DFT results

Calculations on Mo₆PbSe₄S₄ (space group No. 2) (biaxial ε_∥ = +1%, (001) plane) with PET-OMat-S (machine-learned potential) yield a volume per atom of 20.9 Å3/atom. With PET-MAD-S 1.6 (machine-learned potential), we obtain for MgZn2O3 (space group I-4m2) (+1% biaxial strain in the (100) plane) a strain energy per atom of 1.628 meV per atom and a mean biaxial stress (tension positive) of 2.260 GPa. Calculations on Na₃Sb (sodium antimonide) (space group No. 25) (ε_[010] = +2.4%, uniaxial) with DFT-PBEsol (remark: doubtful) yield a density of states within about 0.2 eV of the Fermi energy of 0.223 states/eV per atom and a Fermi-surface average of v_F of 6.585 10⁵ m/s. With DFT-r2SCAN, we obtain for MgPdO₂ (space group No. 166) a volume per atom of 10.4 Å3/atom. With optB86b-vdW, we obtain for ScAlN2 (space group P4/mmm) (+4.5% shear strain between [100] and [001]) a conduction-band effective mass of 0.23 m_e. Calculations on GaAl₂B₂N₅ (space group No. 160) with PET-OMat-S (machine-learned potential) (remark: without LO-TO splitting) yield a top zone-centre optical mode of 1149 cm-1. Calculations on rock-salt strontium telluride with DFT-PBE yield a unit-cell parameter a of 6.723 Å, a crystallographic density D_x of 4.704 g/cc, an average nearest-neighbor distance of 3.362 Å, a shortest center-to-vertex distance in the Sr coordination polyhedron of 3.362 Å and a longest Sr–neighbour distance in the first coordination sphere of 3.362 Å. Experiment gives it a = 6.66 Å (cF8) and a density of 4.83 g/cm³ (rock-salt). Calculations on ZrMoN₂ (space group No. 156) (in the unit cell of TiMoN₂) with DFT-r2SCAN yield an average nearest-neighbor distance of 1.929 Å and an average distance from the Zr site to its 4 nearest neighbors of 2.022 Å. With GLLB-SC, we obtain for a sheet of WMoS4 (-0.5% biaxial strain in its plane) a calculated band gap of 2.37 eV. With DFT-PBEsol, we obtain for MnFeNi₂ (space group No. 65) a density of states within about 0.4 eV of the Fermi energy of 1.044 states/eV per atom and a highest spin magnetic moment among all atomic sites of 2.803 μB. With DFT-PBE, we obtain for a sheet of InS (-1.5% uniaxial strain in its plane, at right angles to a shortest lattice vector) a strain energy per atom of 1.313 meV per atom and an in-plane uniaxial stress (+ tensile, − compressive) of -0.814 N/m. With PW91, we obtain for Sr₂AlTaO₆ (strontium aluminum tantalate) (space group No. 123) (in the unit cell of Sr₂ScTaO₆) a calculated smallest direct gap of 1.861 eV. Calculations on HfZr₃O₈ (space group No. 115) with HSE06@PBE yield a calculated smallest direct gap of 6.180 eV. With DFT-r2SCAN, we obtain for CdBi₂ (space group No. 98) (remark: doubtful) a density of states within about 0.2 eV of the Fermi energy of 0.089 states/eV per atom. With RPBE+D3, we obtain for simple cubic arsenic a volume per atom of 20.0 Å3/atom. As measured, As (R-3m) has a volume of 21.53 Å³/atom (diffraction). Calculations on TaVSe₅ (space group No. 107) with WC yield a net magnetization of 0.00 Bohr magnetons per atom. Calculations on LaGa₂ (space group No. 191) with DFT-r2SCAN yield a volume per atom of 23.9 Å3/atom. When it is measured, the volume is 23.72 Å³/atom (293 K, diffraction). With HSE06@PBE, we obtain for chalcopyrite BeSiN2 (space group I-42d) a calculated band gap of 4.89 eV. Calculations on BaB₂ZrO₆ (space group No. 148) (biaxial ε_∥ = -1%, (0001) plane) with DFT-PBEsol yield a conduction-band effective mass of 1.57 m_e. With DFT-r2SCAN, we obtain for beta-lithium aluminide (biaxial ε_∥ = +2%, (111) plane) a minimum optical phonon frequency ω_min at the Γ point (imaginary modes negative) of 250.8 cm-1. Calculations on CoAuTe₄ (space group No. 14) with DFT-PBE yield a volume per atom of 24.9 Å3/atom. With PET-OMat-S (machine-learned potential), we obtain for Na₂Be₃S₄ (space group No. 187) (biaxially strained by +2.4% in the (0001) plane, cell otherwise fixed) a strain energy per atom of 10.72 meV per atom and a mean biaxial stress (tension positive) of 3.320 GPa. With DFT-PBEsol, we obtain for NaCdSb (space group No. 62) (biaxial ε_∥ = +1.6%, (001) plane) a minimum optical phonon frequency ω_min at the Γ point (imaginary modes negative) of 32.98 cm-1. Calculations on Ge2SSe (space group P21/m) (-2.4% uniaxial strain along [100]) with HSE06@PBE yield a calculated band gap of 1.22 eV. Experiment gives unstrained Ge2SSe (alloy, Pnma) a band gap of 1.38 eV (polarised absorption and photoreflectance). With DFT-PBEsol, we obtain for AlN (space group Fm-3m) (-2% biaxial strain in the (111) plane) a minimum optical phonon frequency ω_min at the Γ point (imaginary modes negative) of 508.9 cm-1, an ε_∞ (isotropic average) of 5.044, a n_∞ (orientational average) of 2.246 and a n_e − n_o of 0.031. In experiments on unstrained AlN (P63mc), the electronic permittivity is 4.6. In experiments on unstrained AlN (wurtzite, P63mc), the refractive index is 2.15 (300 K, infrared). Calculations on SnGe (space group No. 216) with DFT-PBEsol (remark: without LO-TO splitting) yield a top zone-centre optical mode of 230 cm-1. With EAM (force field), we obtain for A15 Zr₃Au (space group No. 223) (biaxial ε_∥ = -1%, (110) plane) a volume per atom of 22.9 Å3/atom. When unstrained Zr3Au (Pm-3n) is measured, the volume is 20.64 Å³/atom (diffraction). With rSCAN, we obtain for rock-salt scandium phosphide (at 12 GPa) a density of states within about 0.2 eV of the Fermi energy of 0.111 states/eV per atom. With DFT-r2SCAN, we obtain for In₈P₃NAs₄ (space group No. 160) a heat of formation of -0.26 eV/atom. Calculations on NiCu₂Al (space group No. 216) (at 6 GPa) with rVV10 yield a minimum optical phonon frequency ω_min at the Γ point (imaginary modes negative) of 184.0 cm-1. Calculations on MoSeTe (space group No. 6) (ε_[001] = +1%, uniaxial) with HSE06@PBE yield a calculated band gap of 1.20 eV. Calculations on PbSiGeC (space group No. 160) with PW91 yield a calculated band gap of 0.00 eV.